Simulation summary

When neutral interstitial boron (Bᵢ) in MnS in R-3m, rhombohedral (Mn-rich case, periodic cell with 28 atoms) is calculated with PBEsol, the defect formation energy is 2.24 eV.
When a 2D form of CuInTe₂ in P-4m2, tetragonal (5L) is calculated with PBEsol+D3(BJ), the ionization energy is 4.15 eV.
We ran r2SCAN on Pb₃C₂Ge(11-20) surface in P3m1, trigonal (3.9 Å thin film) and found that its mean distance to the nearest neighbour is 2.135 Å, its distance between the film's outermost nuclei is 4.050 Å and its shortest distance between two atoms is 1.809 Å.
When Si₅C₂Ge₃ in Cm, monoclinic is calculated with r2SCAN, the lattice constant a is 11.72 Å, the lattice constant b is 3.569 Å and the lattice constant c is 8.848 Å.
When a neutral vacant aluminum site (Va_{Al}) (next to 7 Al, 3 Mo and 2 Ta) in TaMo₂CuAl₇ in Cm, monoclinic (33-site supercell, all Δμ = 0 relative to the elemental phases) is calculated with PBEsol, the defect formation energy is 2.19 eV.
We ran PBE on a neutral vacant sulfur site (Va_{S}) in Lu₂CdS₄ in I4₁/amd, tetragonal (28-site supercell, all Δμ = 0 relative to the elemental phases) (remark: doubtful: it includes the strain energy of another functional's geometry) and found that its defect formation energy is 3.01 eV.
When rock-salt AlN(001) surface (6.1 Å thin film) is calculated with HSE06@PBE, the calculated band gap is 4.35 eV. Measurements on bulk AlN (wurtzite, P63mc) find a band gap of 6.02 eV (298 K).
When ScNbC₂ in R-3m, rhombohedral is calculated with PBEsol, the energy of formation is -0.70 eV/atom.
We ran PBEsol on the (100) surface of ZnAuGe2 in Pmn21 (8.0 Å film) and found that its work function is 4.62 eV.
When CoNi₂Al₃(10-10) surface in P-3m1, trigonal (14.0 Å thin film) is calculated with EAM (force field), the surface energy is 2.58 J/m2.
We ran RPBE on In₂AlGaO₆ in R3, rhombohedral and found that its mean electron mass is 0.24 m_e.
We ran PBE on PdCrO₂ in R-3m, rhombohedral (remark: not the ground state) and found that its density of states within about 0.4 eV of the Fermi level is 0.441 states/eV per atom, its spin polarisation near the Fermi level is 31.93 % and its largest spin moment on one atom is 2.755 μB. In the lab, it shows an ordered moment of 2.2 μB (delafossite, single crystal, for Cr, 2 K, single-crystal neutron diffraction).
We ran LDA on Ta₅NbN₆ in P-62m, hexagonal (remark: doubtful: it includes the strain energy of another functional's geometry) and found that its energy of formation is -1.80 eV/atom.
When Mn₃Si in Fm-3m, cubic is calculated with PBE (remark: doubtful), the density of states within about 0.2 eV of the Fermi level is 0.732 states/eV per atom, the mean Fermi velocity is 1.921 10⁵ m/s, the spin polarisation near the Fermi level is 90.61 % and the largest spin moment on one atom is 2.523 μB. Experiment gives it an ordered moment of 1.7 μB (DO3, for Mn, B site, neutron diffraction).
When a 2D form of B₆C₃SeS₂ is calculated with r²SCAN+rVV10, the mean electron mass is 0.46 m_e.
We ran PBEsol on HfTiSi₂(010) surface in P2₁/m, monoclinic (5.5 Å thin film) and found that its mean distance to the nearest neighbour is 2.479 Å, its distance between the film's outermost nuclei is 3.924 Å and its shortest distance between two atoms is 2.376 Å.